Cu₂HfIn [No. 225]
functional: r²SCAN
elongation of the equilibrium morphology: 1
flatness of the minimum-surface-energy crystal shape: 1
area-weighted mean surface energy from the Wulff construction: 1.632 J m⁻²
formation energy of a 5 nm nanoparticle: -0.010 eV/atom
equilibrium crystal shape (ECS) sphericity Ψ: 0.97

RhGe₃₂Si₃₁ [No. 215]
functional: r²SCAN
crystal density: 4.02 g/cc
ΔE vs. competing phases: 54 meV atom⁻¹
E_coh: 4.26 eV/atom
DOS(E_F): 0.12 per eV per atom

KNa3Ga4Te6 [C2/m]
functional: r2SCAN+rVV10
E_form: -0.77 eV/atom

Ta₃W₂ [No. 139], (001) surface plane
functional: GGA-PBEsol
work function φ: 4.06 eV

L12 HoAl₃, (111) surface plane
functional: r²SCAN
remark: on (111), next to Al and Ho
dissociative chemisorption energy of H₂O with fragments on neighbouring sites at the r²SCAN level: -1.94 eV

Pd8Se [I4/mmm]
functional: r²SCAN
calculated E_g: 0.00 eV

rock-salt LaSb [Fm-3m]
functional: LDA
cell volume per atom: 32.8 Å3/atom
lab value: volume = 33.93 Å³/atom (diffraction)

ZrNb₅C₄ [No. 12], Bᵢ
functional: r²SCAN
binding energy (BE) of one additional B atom: 1.71 eV
volume occupied by a single inserted B atom: 5.0 Å³
total magnetic moment of the cell with one extra B atom relative to the pristine cell: 0.00 μ_B

Rb₂SiAs₂ [No. 72]
functional: r²SCAN
cell volume per atom: 32.5 Å3/atom

GaAlAsP [No. 24], (110) surface plane
functional: r²SCAN
surface energy per unit area: 0.88 J m⁻²

Ag₄In₃Ga(SeO₄)₈ [No. 12]
functional: r2SCANh
calculated band gap with SOC: 2.54 eV
crystal density: 4.83 g/cc
ΔE vs. competing phases: 4 meV atom⁻¹

Dy₂ThRu [No. 62], (010) surface plane
functional: the study of adsorption in HSE06+D4 (starting from r2SCAN's structures)
adsorption energy of hydrogen from HSE06 with the D4 dispersion correction: -1.27 eV
adsorption energy of nitrogen from HSE06 with the D4 dispersion correction: -2.83 eV
HSE06+D4 adsorption energy difference (H minus N): 1.56 eV